MACE-MPA-0 (machine-learned potential) gives Pb₂Zn₂S₃Se (space group P3m1, trigonal) a volume of 28 Å³ per atom. PBE predicts that PtCuAl (space group P3m1) has a volume of 14 Å³ per atom. MACE-MPA-0 (machine-learned potential) gives Li₂AuSb (space group F-43m, cubic) a volume of 18 Å³ per atom. When Li2AuSb (F-43m) is measured, the volume is 16.71 Å³/atom (diffraction). LDA gives beta-NiMn a volume of 11 Å³ per atom. Experimentally, it has a volume of 13.23 Å³/atom (diffraction).